DFT results

When ZnCd2MgO4 (space group P3m1) (-1.5% isotropic strain within the (11-20) plane) is calculated with DFT-PBE, the average electron effective mass is 0.12 mₑ.
When α-Ti (space group P63/mmc) (+1.5% biaxial strain in the (0001) plane) is calculated with PET-MAD-S 1.6 (machine-learned potential), the mean atomic volume is 17.8 Å³ per atom. As measured, unstrained Ti (P63/mmc) has a volume of 17.64 Å³/atom (diffraction).
When an isolated sheet of GeSe (germanium(II) selenide) (-1.5% in-plane biaxial strain) is calculated with PET-OMAD-S (machine-learned potential), the lowest optical-branch frequency at the BZ center (negative for an imaginary mode) is 72.97 1/cm.
We ran DFT-PBEsol on SnPdNi2 (space group Fm-3m) and found that its enthalpy of formation is -0.26 eV/atom.
When Al3Ga3In2N8 (space group Pm) (Pm site ordering, fraction of unlike pairs = 43%) is calculated with LAK (remark: doubtful: it includes the strain energy of another functional's geometry), the E − E(Pm order, 60% unlike pairs) is 4.834 meV per atom.
We ran TASK on MoSSe (space group P63mc) ([1-100] axis strained uniaxially by -0.8%) and found that its hole effective mass mh* harmonically averaged over directions is 0.742 mₑ.
We ran PBEsol+U on Zn2CdMg3O6 (space group Cm) and found that its calculated band gap is 1.66 eV.
We ran vdW-DF-C09 on SiO2 (space group P6222) (remark: doubtful: it includes the strain energy of another functional's geometry) and found that its enthalpy of formation is -2.73 eV/atom. As measured, SiO2 (α-tridymite) has a formation enthalpy of -909.06 kJ/mol (298 K).
We ran DFT-PBEsol on PbSn3Ga4 (space group I-42m) and found that its enthalpy of formation is 0.07 eV/atom.
We ran DFT-PBEsol on Sn4Te3Se (space group R3m) and found that its elastic stiffness coefficient c44 is 39.53 GPa, its Poisson's ratio (Hill) is 0.249, its polycrystalline longitudinal sound velocity is 3.339 km s⁻¹, its polycrystalline transverse sound velocity is 1.931 km s⁻¹ and its Debye temperature derived from elastic moduli is 204.5 K.
When Sr2TiSnO6 (space group P4/mmm) is calculated with mBJ (remark: doubtful), the hole effective mass mh* harmonically averaged over directions is 1.354 mₑ.
We ran DFT-PBE on Ni2YB2 (space group C2/c) and found that its magnetization M is 0.00 μB/atom.
When Ni2YSi2 (space group I4/mmm) is calculated with DFT-PBE, the mean atomic volume is 15.0 Å³ per atom. As measured, Ni2YSi2 (I4/mmm) has a volume of 14.97 Å³/atom (diffraction).
We ran PBE+rVV10L+U on corundum divanadium trioxide (space group R-3c) (P = 15 GPa) and found that its Fermi-level density of states is 0.164 states/eV per atom and its spin polarization near the Fermi level is 100 %.
We ran DFT-PBEsol on GeSn3O8 (space group R3m) and found that its enthalpy of formation is -1.31 eV/atom.
We ran PBE0 on cubic Ca3PCl3 and found that its calculated band gap is 3.43 eV.
When HgLi3 (space group Fm-3m) is calculated with PET-OMat-S (machine-learned potential), the lowest optical-branch frequency at the BZ center (negative for an imaginary mode) is 155.9 1/cm.
We ran DFT-PBEsol on V4HfC3 (space group P63/mmc) (P = 2.5 GPa) and found that its average DOS within approximately ±0.4 eV of the Fermi level is 0.675 states/eV per atom.
When Ta2LuLaO8 (space group C2) is calculated with DFT-PBE, the hole effective mass mh* harmonically averaged over directions is 1.984 mₑ.
We ran DFT-PBE on Ti2ZrBa3O9 (space group Amm2) (-3% uniaxial deformation along [100], cell otherwise fixed) and found that its average electron effective mass is 0.76 mₑ.
When RuAsP (space group Pmn21) is calculated with rev-vdW-DF2, the mean atomic volume is 16.0 Å³ per atom.
We ran DFT-PBE on Ta3Zr2HfN6 (space group Pmm2) (+1% isotropic strain within the (010) plane) and found that its distance from tantalum to the furthest atom in its first coordination sphere is 2.320 Å and its lattice strain perpendicular to the (010) planes is -0.450 %.
When YSc2InN4 (space group I4/mmm) is calculated with DFT-PBEsol (remark: doubtful), the average electronic part of the relative permittivity is 10.35 and the mean long-wavelength refractive index is 3.217.
We ran DFT-PBEsol on RbSn2PCl6 (space group P4/mmm) and found that its average DOS within approximately ±0.2 eV of the Fermi level is 1.396 states/eV per atom.